First-principles data

C14 Mn2Sc (P63/mmc) by MS2 → Mn spin moment 2.64 μ_B
SrMn2As2 (P-3m1) by revTPSS → Mn spin moment 3.66 μ_B; vs measured: ordered moment 3.6 μB (trigonal CaAl2Si2-type, for Mn, neutron diffraction)
chalcopyrite manganese germanium diarsenide by r2SCAN0 → Mn spin moment 4.40 μ_B
Heusler MnRu2Si by rVV10 → Mn spin moment 2.86 μ_B
FeB-type manganese monoboride (Pnma) by vdW-DF-cx → Mn spin moment 1.77 μ_B
rhodochrosite (manganese(II) carbonate) by LDA → Mn spin moment 4.00 μ_B; vs measured: ordered moment 5 μB (calcite, for Mn)
Be3Mn4Si3O12S (P-43n) by r2SCAN+D3 (remark: D3 may have made this false) → Mn spin moment 4.02 μ_B
mullite-type Mn2BiO5 by revPBE+D3 (remark: D3 may have made this false) → Mn spin moment 3.01 μ_B